K2TaNbO6 (P4/mmm), +1% biaxial strain in the (110) plane / GGA-PBE (remark: without LO-TO splitting) / highest optical phonon frequency at Γ: 755 cm^-1
rock-salt LiCl (Fm-3m) / GGA-PBEsol (remark: doubtful; without LO-TO splitting) / highest optical phonon frequency at Γ: 208 cm^-1 [lab value: LiCl (Fm-3m): highest zone-centre phonon 201 cm⁻¹ (film, far-infrared transmission)]
γ-CuI (F-43m) / GGA-PBEsol (remark: without LO-TO splitting) / highest optical phonon frequency at Γ: 146 cm^-1 [lab value: highest zone-centre phonon 133 cm⁻¹ (single crystal, 80 K, Raman)]
hexagonal LiHgSi12 (P6/mmm) / GFN1-xTB (tight binding) (remark: without LO-TO splitting) / highest optical phonon frequency at Γ: 542 cm^-1
InGaY2N4 (P-42m) / PET-OMAD-S+D3(BJ) (machine-learned potential) (remark: without LO-TO splitting) / highest optical phonon frequency at Γ: 606 cm^-1
GaInPSb (R3m), +1.6% uniaxial strain along [0001], other dimensions held / GGA-PBEsol (remark: without LO-TO splitting) / highest optical phonon frequency at Γ: 320 cm^-1
tetragonal HfTiO4 (I-4m2), -1% uniaxial strain parallel to [001] / PET-OMAD-S (machine-learned potential) (remark: without LO-TO splitting) / highest optical phonon frequency at Γ: 667 cm^-1
BiSbSe3, nanosheet, +4% in-plane biaxial strain / PBE+D3(BJ) (remark: without LO-TO splitting) / highest optical phonon frequency at Γ: 180 cm^-1
rhombohedral GaAl4P5 (R3m) / PET-OMat-S+D3(BJ) (machine-learned potential) (remark: without LO-TO splitting) / highest optical phonon frequency at Γ: 481 cm^-1
tetragonal Pb2HfTiO6 (P4mm) / GGA-PBEsol (remark: without LO-TO splitting) / highest optical phonon frequency at Γ: 777 cm^-1
monoclinic AuB3O6 (C2), fixed LaB3O6 cell / GGA-PBE (remark: without LO-TO splitting) / highest optical phonon frequency at Γ: 1343 cm^-1
alpha-Na2MoO4, -0.5% uniaxial strain parallel to [001] / GGA-PBEsol (remark: without LO-TO splitting) / highest optical phonon frequency at Γ: 896 cm^-1 [lab value: unstrained Na2MoO4 (cubic spinel, Fd-3m): highest zone-centre phonon 888 cm⁻¹ (powder, 300 K, Raman spectroscopy)]
B20 CoSi / PET-OMat-S (machine-learned potential) (remark: without LO-TO splitting) / highest optical phonon frequency at Γ: 427 cm^-1 [lab value: highest zone-centre phonon 423.4 cm⁻¹ (B20 cubic, single crystal, 40 K, inelastic neutron scattering)]
monoclinic Ga3InAlN5 (Cm) / PET-OMat-S (machine-learned potential) (remark: without LO-TO splitting) / highest optical phonon frequency at Γ: 621 cm^-1
orthorhombic AlNbO4 (Pbcn), +2.4% biaxial (001) strain at constant perpendicular cell length / r²SCAN (remark: without LO-TO splitting) / highest optical phonon frequency at Γ: 807 cm^-1
cubic perovskite BaTiO3, -1.6% uniaxial strain parallel to [110] / r²SCAN (remark: without LO-TO splitting) / highest optical phonon frequency at Γ: 486 cm^-1 [lab value: unstrained BaTiO3 (P4mm): highest zone-centre phonon 515 cm⁻¹ (single crystal, Raman)]
2H-WSe2 (P63/mmc), +2% biaxial strain in the (0001) plane / GFN1-xTB (tight binding) (remark: without LO-TO splitting) / highest optical phonon frequency at Γ: 303 cm^-1 [lab value: unstrained WSe2 (P63/mmc): highest zone-centre phonon 310 cm⁻¹ (resonant Raman scattering)]
RuSi2 (Fm-3m), on the lattice of NiSi2 / LDA (remark: without LO-TO splitting) / highest optical phonon frequency at Γ: 373 cm^-1
HgTe (F-43m), on the lattice of CdTe / GGA-PBE (remark: without LO-TO splitting) / highest optical phonon frequency at Γ: 103 cm^-1 [lab value: HgTe (zinc blende, F-43m): highest zone-centre phonon 116 cm⁻¹ (film, 1.5 K, resonant Raman scattering)]
tetragonal Pb2SSe (P4/mmm), +2% uniaxial strain parallel to [001] / GGA-PBEsol (remark: without LO-TO splitting) / highest optical phonon frequency at Γ: 90 cm^-1
CuAu-ordered AgInSe2 (P-4m2) / GGA-PBEsol (remark: without LO-TO splitting) / highest optical phonon frequency at Γ: 203 cm^-1 [lab value: AgInSe2 (I-42d): highest zone-centre phonon 219 cm⁻¹ (single crystal, polarised far-infrared reflectivity at room temperature)]
cooperite (PtS) / GFN1-xTB (tight binding) (remark: doubtful: it relaxed to a cell whose proportions differ from the given one's by over 8%; without LO-TO splitting) / highest optical phonon frequency at Γ: 368 cm^-1
GaAs, -4.5% uniaxial strain parallel to [111] / PET-OMAD-S (machine-learned potential) (remark: without LO-TO splitting) / highest optical phonon frequency at Γ: 272 cm^-1 [lab value: unstrained GaAs (F-43m): highest zone-centre phonon 269.1 cm⁻¹ (polycrystal, 295 K, micro-Raman)]
monoclinic AuCuSn2 (C2/m) / PET-OMAD-S (machine-learned potential) (remark: without LO-TO splitting) / highest optical phonon frequency at Γ: 214 cm^-1
PbGe2SiO8 (Pmmm) / GGA-PBE (remark: without LO-TO splitting) / highest optical phonon frequency at Γ: 829 cm^-1
tetragonal ThRh2Si2 (I4/mmm), +2.4% biaxial (100) strain at constant perpendicular cell length / GGA-PBEsol (remark: without LO-TO splitting) / highest optical phonon frequency at Γ: 362 cm^-1
trigonal B3PAsSb (P3m1) / PET-OMAD-S (machine-learned potential) (remark: without LO-TO splitting) / highest optical phonon frequency at Γ: 742 cm^-1
W2PtAl5 (P4/mmm) / PET-OMat-S (machine-learned potential) (remark: without LO-TO splitting) / highest optical phonon frequency at Γ: 347 cm^-1
ZrTiO4 (Pmma), -3% biaxial strain in the (001) plane / GGA-PBEsol (remark: without LO-TO splitting) / highest optical phonon frequency at Γ: 735 cm^-1 [lab value: unstrained ZrTiO4 (zirconium titanate, Zr/Ti disordered, Pbcn): highest zone-centre phonon 790 cm⁻¹ (powder, Raman spectroscopy)]
tetragonal Sc2InAlN4 (P4/mmm) / GGA-PBEsol (remark: without LO-TO splitting) / highest optical phonon frequency at Γ: 741 cm^-1
rhombohedral Bi2Te2S (R-3m), (0001) biaxial strain, ε = +3.6% / r2SCAN+rVV10 (remark: without LO-TO splitting) / highest optical phonon frequency at Γ: 189 cm^-1
hcp Cd, P = 2 GPa / PET-OMat-S (machine-learned potential) (remark: without LO-TO splitting) / highest optical phonon frequency at Γ: 130 cm^-1